Calculated properties

## Ba₂CuFeO₆ (P4/mmm)
DFT-r2SCAN results
maximum local moment m_max: 2.68 μB
magnetization: 0.35 T
magnitude of the spin polarisation P at the Fermi energy: 56 %
energy change from FM to the most stable non-FM ordering: 8.2 meV per magnetic atom

## Mn₄P₃SbSr₂ (P4mm)
r²SCAN+rVV10 results
maximum local moment m_max: 3.70 μB
magnetization: 0.00 T
energy change from FM to the most stable non-FM ordering: -409 meV per magnetic atom

## AuCo₅ (P4/nmm)
DFT-r2SCAN results
remark: the magnetic order is undecided
maximum local moment m_max: 2.11 μB
magnetization: 1.55 T
magnitude of the spin polarisation P at the Fermi energy: 68 %
energy change from FM to the most stable non-FM ordering: 2 meV per magnetic atom

## Br₁₂Mn₃Rb₄ (R-3m)
r²SCAN+U+rVV10 results
remark: the magnetic order is undecided
maximum local moment m_max: 4.49 μB
magnetization: 0.26 T
magnitude of the spin polarisation P at the Fermi energy: 100 %
energy change from FM to the most stable non-FM ordering: 2 meV per magnetic atom

## SrCuO2 (Cmcm)
DFT-r2SCAN results
maximum local moment m_max: 0.56 μB
magnetization: 0.00 T
energy change from FM to the most stable non-FM ordering: -10.3 meV per magnetic atom

## Ca₂MnMoO₆ (P-1)
r²SCAN+U results
remark: the magnetic order is undecided
maximum local moment m_max: 4.01 μB
magnetization: 0.00 T
energy change from FM to the most stable non-FM ordering: -1 meV per magnetic atom

## Ba₂CoMoO₆ (I4/mmm)
DFT-r2SCAN results
maximum local moment m_max: 2.58 μB
magnetization: 0.00 T
energy change from FM to the most stable non-FM ordering: -12 meV per magnetic atom
experimental value: Ba2CoMoO6 (Fm-3m): ordered moment = 2 μB (for Co, 4 K, neutron diffraction)

## OsZn (P-6m2)
DFT-r2SCAN results
maximum local moment m_max: 0.28 μB
magnetization: 0.00 T
magnitude of the spin polarisation P at the Fermi energy: 0.0 %
energy change from FM to the most stable non-FM ordering: -2.3 meV per magnetic atom

## NaMn2AlO6 (C2/m)
r²SCAN+rVV10 results
remark: the magnetic order is undecided
maximum local moment m_max: 2.54 μB
magnetization: 0.61 T
energy change from FM to the most stable non-FM ordering: 0.0 meV per magnetic atom

## Li5Mn3O8 (P1)
r²SCAN+U results
remark: the magnetic order is undecided
maximum local moment m_max: 3.26 μB
magnetization: 0.87 T
energy change from FM to the most stable non-FM ordering: 0.0 meV per magnetic atom

## Br₇MoOTi (Fmm2)
DFT-PBE results
maximum local moment m_max: 1.23 μB
magnetization: 0.02 T
energy change from FM to the most stable non-FM ordering: 0.0 meV per magnetic atom

## NiTiO3 (P1)
r²SCAN+U results
maximum local moment m_max: 1.67 μB
magnetization: 0.15 T
energy change from FM to the most stable non-FM ordering: -17.1 meV per magnetic atom
experimental value: NiTiO3 (R-3): ordered moment = 2.25 μB (powder, for Ni, neutron diffraction), saturation moment per atom = 0.446 μB (in a saturating field, 1.5 K, pulsed-field magnetisation)